Computed values

Formula & Symmetry & Case & Method & Remark & Result & experiment \\
\hline
trigonal BiSbTe2 & P3m1, no. 156 & - & LDA & - & average volume per atom 32 Å³/atom & - \\
CdHgS2 & Ima2 & - & AM05 & - & E_f -0.5 eV per atom & - \\
tetragonal Hf2ZrC3 & I4/mmm, no. 139 & keeping the Hf2TaC3 lattice & PBEsol & - & mean nearest-neighbour distance 2.262 angstrom; average of the 6 shortest interatomic distances from the Zr site 2.277 angstrom & - \\
triclinic La2MnSiO6 & P-1, no. 2 & - & SevenNet-l3i5 (machine-learned potential) & not the ground state & incompressibility 158 GPa & - \\
monoclinic Sn2Ge2SSe2Te & Pm, no. 6 & at 3 GPa & rev-vdW-DF2 & - & average volume per atom 24 Å³/atom & - \\
matlockite (PbFCl) & P4/nmm, no. 129 & under biaxial strain of +1.5% in the (001) plane & WC & - & electron band mass 0.45 m0 & - \\
orthorhombic Ta2WMoP4 & Pmm2, no. 25 & -1% uniaxial deformation along [100] & PBEsol & - & average volume per atom 15 Å³/atom & - \\
CaSnCdO3 & P4mm & - & LDA & - & average volume per atom 15 Å³/atom & - \\
Ga2PAs & Pmn21 & +2% biaxial strain in the (001) plane & GW (G0W0@PBE) & - & calculated E_gap 1.6 eV & unstrained Ga2PAs (alloy, F-43m): band gap 2.0 eV (300 K) \\
8H-ZnS & - & under biaxial strain of -1.5% in the (0001) plane & PBEsol & - & average volume per atom 19 Å³/atom & unstrained ZnS (8-layer polytype, P63mc): volume 19.71 Å³/atom (diffraction) \\
cubic BaSr3F8 & Pm-3m, no. 221 & - & PBE & - & calculated minimum direct band gap 6.668 eV & - \\
AgLiCaS2 & I-4m2 & - & HSE06@PBE & - & calculated E_gap 1.6 eV & - \\
tetragonal AuCuSb & P4/nmm, no. 129 & - & PBEsol & - & average volume per atom 18 Å³/atom & - \\
tetragonal Mn8PdSi2Sb4 & I-42m, no. 121 & - & PBE & - & net magnetization 1.3 μ_B/atom & - \\
rock-salt CaSe & Fm-3m & - & SevenNet-l3i5 (machine-learned potential) & - & average volume per atom 27 Å³/atom & - \\
trigonal SnCrMoSe6 & P3m1, no. 156 & - & rev-vdW-DF2 & - & calculated E_gap 0.0 eV & - \\
cubic LiI & Fm-3m, no. 225 & at 2 GPa & PBE & - & calculated E_gap 4.4 eV & LiI (NaCl structure, Fm-3m) at ambient pressure: band gap 6.1 eV \\
trigonal Cs3BiSbCl9 & P3m1, no. 156 & - & PBEsol & - & calculated minimum direct band gap 2.580 eV & - \\
TiWSe5 & I4mm & - & PBE & - & E_f -0.2 eV per atom & - \\
D019 Ti3In & - & - & LAK & - & calculated E_gap 0.0 eV & - \\
V2MoS6 & P42/mnm & - & LDA & - & density of states within about 0.4 eV of the Fermi energy 0.737 states/eV per atom & - \\
Cd2ZnS2Se & P3m1 & - & LDA & - & mh* (harmonic average over directions) 0.238 m0 & - \\
trigonal Zr4S2Se3Te3 & P3m1, no. 156 & - & rVV10 & - & average volume per atom 27 Å³/atom & - \\
LiBSe2 & P3m1 & - & LDA & - & a 3.505 angstrom; unit-cell edge length c 6.462 angstrom; crystallographic density Dx 4.243 g/cc; mean nearest-neighbour distance 2.079 angstrom; d_min(Se–first shell) 1.892 angstrom; longest Se–X distance (X = first-shell neighbor) 2.213 angstrom & - \\